Computed values

According to MACE-MPA-0 (machine-learned potential), copper antimony ditelluride in R$\bar{3}$m has a volume per atom of 26.0 A^3/atom.
At the DFT (PBEsol) level, Na$_{2}$MgGeO$_{4}$ in C2/m ((001) biaxial strain, ε = +1.5%) shows a volume per atom of 10.5 A^3/atom.
According to PBE+D3(BJ), AgO4I in I-42m (+0.8% biaxial strain in the (001) plane) has a volume per atom of 16.5 A^3/atom. Measurements on unstrained AgO4I (I41/a) find a volume of 14.51 Å³/atom (diffraction).
According to DFT (PBE), Ge3CoAs3 in P21 has a volume per atom of 19.0 A^3/atom.
At the MACE-MPA-0 (machine-learned potential) level, MgZn$_{2}$O$_{3}$ in Cc ([001] axis strained uniaxially by -4.5%) shows a volume per atom of 12.1 A^3/atom.
According to PET-OMat-S (machine-learned potential), cubic rhodium silicide in P2$_{1}$3 has a volume per atom of 13.1 A^3/atom. As measured, RhSi (P21/c) has a volume of 13.04 Å³/atom (diffraction).
According to optB88-vdW, rock-salt zirconium nitride has a volume per atom of 12.3 A^3/atom. In the lab, it shows a volume of 11.99 Å³/atom (diffraction).
At the PET-MAD-S 1.6 (machine-learned potential) level, TaTi3Zn2Si2 in Cmme shows a volume per atom of 14.9 A^3/atom.
According to DFT-LDA, LiMg$_{2}$ in P$\bar{6}$m2 has a volume per atom of 20.4 A^3/atom.
At the DFT (PBE) level, MgCdIn4Se8 in F-43m shows a volume per atom of 27.3 A^3/atom.
According to rev-vdW-DF2, PtGe$_{3}$S$_{2}$Se$_{2}$ in Imm2 has a volume per atom of 19.7 A^3/atom.
At the DFT (PBEsol) level, HfVO$_{4}$ in Pc ((001) biaxial strain, ε = -2%) shows a volume per atom of 10.1 A^3/atom.